At the DFT-LDA level, the (100) MnP-type NiGe surface (7.9 Å film) shows an average nearest-neighbor distance of 2.322 Å, a separation of the film's two opposite outermost atomic planes of 7.063 Å and a smallest interatomic separation of 2.287 Å.
At the HSE06@PBE level, HfSnW₂O₁₀ (Cm) shows a calculated electronic band gap of 2.3 eV.
At the DFT (PBEsol) level, a sheet of SnPtS2Se2 (Pm) (1 layer) (remark: doubtful: it includes the strain energy of another functional's geometry) shows a cleavage energy of 0.1 J/m^2.
According to DFT-LDA, a neutral K vacancy defect (9-fold site) in K₃P (P6₃/mmc) (24-atom cell) has an average outward displacement of the defect's nearest neighbors of -0.279 Å and a largest displacement of a host atom of 0.479 Å.
Experimentally, TiO2 (anatase, I41/amd) has an ionisation energy of 7.3 eV (valence band maximum relative to vacuum). According to DFT-LDA, the (100) surface of TiO2(B) (C2/m) (5.8 Å film) has an E_vac − E_VBM of 8.3 eV.
At the PET-MAD-S 1.6+D3(BJ) (machine-learned potential) level, Hf₄PtS₈Se₂ (Cm) shows a K0 of 34 GPa.
According to DFT-LDA, the (100) surface of Ga3P2As (I-4m2) (3.9 Å film) has a γ_surf of 0.7 J/m^2.
When bulk HfO2 (phase not stated) is measured, the smallest direct gap is 5.9 eV. At the DFT-LDA level, the (001) rutile HfO₂ surface (8.0 Å film) shows a calculated lowest direct band-gap energy E_dir of 3.189 eV.
At the r2SCAN+D3(BJ)-ATM level, AlIn₃GaP₅ (Pm) (remark: doubtful: it includes the strain energy of another functional's geometry) shows a ΔH_mix relative to In₄GaP₅ (R3m) and Al₄GaP₅ (R3m) of 6.533 meV/atom.
According to MS2, RbTlCl₃ (Fm-3m) (remark: doubtful: it includes the strain energy of another functional's geometry) has an E_f of -1.3 eV per atom.
At the DFT (PBEsol) level, the (010) IrSbTe surface (Pca2₁) (12.8 Å film) shows an average nearest-neighbor distance of 2.595 Å, a separation of the film's two opposite outermost atomic planes of 11.20 Å and a smallest interatomic separation of 2.542 Å.
According to DFT (PBEsol), a neutral Mg-on-Ca antisite in CaMg2Bi2 (P-3m1) (30-atom cell) has an average outward displacement of the defect's nearest neighbors of -0.090 Å and a largest displacement of a host atom of 0.090 Å.
At the DFT (PBEsol) level, the (001) surface plane of huanzalaite (MgWO₄) (9.9 Å film) shows an electron affinity of 4.0 eV.
When bulk SiC (3C, F-43m) is measured, the smallest direct gap is 6.0 eV (298 K). According to PBE0@PBE, the (110) 3C-SiC surface (F-43m) (7.7 Å film, hydrogen-capped) has a calculated lowest direct band-gap energy E_dir of 3.790 eV.
In the lab, the (110) surface of ZnS (F-43m) shows an ionisation energy of 7.5 eV ((110) face, photoemission). At the HSE06@PBE level, the (110) zincblende ZnS surface (F-43m) (15.1 Å film) shows an E_vac − E_VBM of 6.9 eV.
At the DFT (PBE) level, Ti₂Fe₃Ga (P6₃/mmc) (remark: doubtful) shows a total magnetic moment per atom of 0.5 Bohr magnetons per atom.
At the HSE06@PBE level, a 2D sheet of Sn₂SSe (P2₁/m) (1 layer) shows an E_vac − E_VBM of 4.6 eV.
At the optB88-vdW level, a neutral Li interstitial in InP (I-4m2) (under +2% of biaxial strain in the (001) plane, 32-atom cell, In-rich) (remark: doubtful: it includes the strain energy of another functional's geometry) shows a defect formation energy of -0.2 eV.
At the DFT (PBEsol) level, the (010) Ga₂AlAs₂Sb surface (Imm2) (8.3 Å film) shows an electron affinity of 4.1 eV.
According to DFT (PBEsol), V₂CN (P4/mmm) has a calculated electronic band gap of 0.0 eV.
According to DFT (PBE), the (001) surface of MnNi2Ge2 (Cmcm) (14.4 Å film) (remark: doubtful: it includes the strain energy of another functional's geometry) has a γ_surf of 0.7 J/m^2.
According to DFT (PBEsol), an In atom occupying a Mg lattice site in Mg₂Pt₃O₈ (R-3m) (1 in 4) has a ΔE_sub of 3.1 eV.
At the MACE-MPA-0 (machine-learned potential) level, the (100) Fe₅Ni₂ surface (C2/m) (4.1 Å film) shows a γ_surf of 2.1 J/m^2.
According to DFT-LDA, the (11-20) InGaNAs surface (R3m) (5.4 Å film) has an electron affinity of 4.8 eV.
At the DFT (r2SCAN) level, a Ti atom occupying an In lattice site in tetragonal LiInO₂ (12.5% Ti) (remark: doubtful) shows a net spin magnetisation per cell of 0.393 μB and a maximum site-projected spin moment of 0.368 μB.
According to DFT-LDA, the (10-10) TiSe surface (P6₃/mmc) (8.7 Å film) has a WF of 4.1 eV.
At the DFT (PBE) level, an Al atom occupying a Sn lattice site (site 1 of 2) in SnGeSiN₄ (Pm) (1 in 4) shows a length of lattice vector a of 7.989 Å, a cell length b of 3.122 Å, a c lattice constant of 8.238 Å, a mean dopant-site bond length (CN = 4) of 1.839 Å and a ΔV_atom/V_atom of -1.674 %.
At the DFT (PBEsol) level, CSiO₄ (C222₁) shows a harmonic mean of the directional hole effective masses of 1.918 mₑ.
According to PBE+D3(BJ), ZrSn₃Se₈ (P-3m1) has an E_f of -0.6 eV per atom.
At the vdW-DF-cx level, the (010) monoclinic ZrO₂ surface (P2₁/c) (5.2 Å film) shows an E_vac − E_VBM of 3.7 eV.
According to hybrid DFT (HSE06), the (11-20) SnSi₃ surface (P3m1) (6.0 Å film, hydrogen-capped) has a calculated electronic band gap of 2.8 eV.
According to DFT-LDA, the (010) Si₂P₂O surface (Cmc2₁) (12.7 Å film) has an E_vac − E_VBM of 5.2 eV.